Measurements on BaSbO3 (breathing-distorted cubic perovskite, Fm-3m) find a smallest direct gap of 2.54 eV (powder, 300 K, diffuse reflectance spectroscopy). At the HSE06 hybrid DFT level, BaSbO₃ (R3̄, #148) shows a calculated bandgap of 1.55 eV.
At the HSE06 hybrid DFT level, KB₂F₇ (P1, #1) shows a calculated bandgap of 10.67 eV.
According to HSE06 hybrid DFT, RbNa₃HF₃ (Pm3̄m, #221) has a calculated bandgap of 6.07 eV.
According to HSE06 hybrid DFT, Na5VS4Cl2 (Amm2) has a calculated bandgap of 2.41 eV.